Calculated properties

According to HSE03, Sn4S6TeSe (No. 160) (remark: doubtful: it includes the strain energy of another functional's geometry) has an energy of mixing from Sn2S3Se and Sn2S3Te in the R-3m structure of 4.915 meV/atom.

At the PET-OMat-S (machine-learned potential) level, I_Se (site 1 of 3) in Cd4Se3Te (No. 156) (under +2.4% of biaxial strain in the (0001) plane, 1 in 12) shows a substitution energy of 0.34 eV.

At the DFT-PBEsol level, TaNbN (No. 8) shows a lattice constant a of 5.261 Å, a lattice constant b of 9.114 Å, a lattice constant c of 4.935 Å and a β of the conventional cell of 90.01 °.

At the DFT-PBEsol level, Pb3ZrHfSnO9 (No. 8) shows a formation energy of -2.20 eV/atom.

According to DFT-PBEsol, LuScPCl (No. 160) has a density of states within about 0.2 eV of the Fermi level of 0.404 states/eV per atom and a mean Fermi velocity of 4.451 10⁵ m/s.

According to hybrid DFT (HSE06), Cu3Al2InO6 (C2/m) has a theoretical band gap of 2.76 eV.

At the PET-MAD-S 1.6+D3(BJ) (machine-learned potential) level, Te_Cd× (site 5 of 5) in Cd5HgTe6 (No. 156) (36-atom cell, from the pure elements) shows a formation energy of 2.56 eV.

At the DFT-PBE level, a 2D sheet of 3R-WS2 (No. 160) (2 layers) (remark: doubtful) shows an electron affinity of 3.83 eV.

At the DFT-PBE level, KMg2Zn2AsO3 (No. 38) shows a formation energy of -1.35 eV/atom.

At the PW91 level, La_Li in Li (No. 229) (1 in 54) shows a substitution energy of 0.84 eV.

According to DFT-PBE, In2Ga3AlAs3P3 (P1) has a volume of 24.0 Å³/atom.

At the DFT-PBE level, Mo substituting for Hf in Hf3NbN4 (Pm-3m) (1 in 12) shows a lattice constant a of 4.502 Å, a mean distance from the doped site to its 6 nearest neighbours of 2.270 Å and a change in volume per atom of -0.789 %.

According to HSE06@PBE, KAg2SbTe4 (No. 121) (remark: doubtful: the step to a band edge, which was taken from another method's bands, may not hold here) has a theoretical band gap of 0.85 eV.

According to PBE+D3(BJ), Ag (100) (No. 12) (10.3 Å film) has a theoretical band gap of 0.00 eV. Experimentally, bulk Ag (Fm-3m) has a band gap of 0 eV (a metal, no gap).

According to AM05, Si_Mo× in MoSi2 (No. 69) (under +0.75% of biaxial strain in the (110) plane, 27-atom cell) has a density of states within about 0.4 eV of the Fermi level of 0.267 states/eV per atom.

At the PET-OMAD-S (machine-learned potential) level, GeSb2Se4 (No. 166) (remark: doubtful: it relaxed to a cell whose proportions differ from the given one's by over 8%; without LO-TO splitting) shows a highest zone-center phonon of 223 cm-1.